## tetragonal BaLi2P2 in I4/mmm, #139
GGA-PBEsol results
bulk modulus: 48 GPa

## orthorhombic In2GaAsBi2 in Imm2, #44
GGA-PBEsol results
bulk modulus: 43 GPa

## cubic Co4YMg in F-43m, #216
GGA-PBEsol results
bulk modulus: 138 GPa

## SrMgTe2 in R-3m
MACE-MPA-0 (machine-learned potential) results
bulk modulus: 39 GPa

## monoclinic SnMgPAs in Cc, #9
GGA-PBEsol results
bulk modulus: 55 GPa

## tetragonal Cu6AlIr in P4/mmm, #123
GGA-PBEsol results
bulk modulus: 181 GPa

## LaAuAl5 in P4/mmm
GGA-PBEsol results
bulk modulus: 81 GPa

## trigonal Cd6STe5 in P-3m1, #164
GGA-PBEsol results
bulk modulus: 60 GPa

## RuCuTi2 in Fm-3m
GGA-PBEsol results
bulk modulus: 187 GPa

## monoclinic SnIrTe in P2_1/c, #14
GGA-PBEsol results
bulk modulus: 120 GPa

## trigonal Lu2La4O9 in P3m1, #156
GGA-PBEsol results
bulk modulus: 132 GPa

## TiNbAl in Imm2
MACE-MPA-0 (machine-learned potential) results
bulk modulus: 143 GPa

## monoclinic Mg2CaSb2 in C2/m, #12
PET-OMAD-S (machine-learned potential) results
bulk modulus: 40 GPa

## Zr2TiPtSi4 in Pm
GGA-PBEsol results
bulk modulus: 153 GPa

## Rh3NiGa2 in Cmmm
SevenNet-l3i5 (machine-learned potential) results
bulk modulus: 201 GPa

## orthorhombic InGa3PBi3 in Pmm2, #25
PET-OMat-S (machine-learned potential) results
bulk modulus: 38 GPa

## tetragonal VGeP in P4/nmm, #129
GGA-PBEsol results
bulk modulus: 161 GPa

## orthorhombic ordered Mg0.5Zn0.5Se in Pna2_1, #33
GGA-PBEsol results
bulk modulus: 55 GPa

## alpha-GeTe
GGA-PBEsol results
bulk modulus: 45 GPa
lab value: bulk modulus = 35 GPa (synchrotron powder XRD in a diamond anvil cell)

## orthorhombic TlMgLiO3 in Imm2, #44
GGA-PBEsol results
bulk modulus: 104 GPa

## monoclinic TiHf2S5Se in Cm, #8
HSE06+D3(BJ) results
bulk modulus: 47 GPa

## monoclinic MoLuO4I in C2/m, #12
PET-MAD-S 1.6 (machine-learned potential) results
bulk modulus: 74 GPa

## NbAu in P4/mmm
BEEF-vdW results
bulk modulus: 167 GPa

## monoclinic Gd2Si2O7 in C2/m, #12
HSE results
bulk modulus: 142 GPa

## Sr2Mg2SeS3 in Pmm2
GGA-PBEsol results
bulk modulus: 53 GPa

## monoclinic CdNaKO2 in C2/m, #12
GGA-PBEsol results
bulk modulus: 36 GPa

## Cu2IrAg in Pmmm
GGA-PBEsol results
bulk modulus: 180 GPa

## monoclinic In2CaO4 in P2_1/m, #11
GGA-PBEsol results
bulk modulus: 101 GPa

## tetragonal TaTi2YO8 in I-4m2, #119
PET-OMat-S+D3(BJ) (machine-learned potential) results
bulk modulus: 190 GPa

## cubic NaCs3Se in Pm-3m, #221
SOGGA results
bulk modulus: 8 GPa

## 3R-AlAgO2, at 12 GPa
PET-OMAD-S (machine-learned potential) results
bulk modulus: 221 GPa

## Ca2Al2Se5 in Ima2
GGA-PBEsol results
bulk modulus: 52 GPa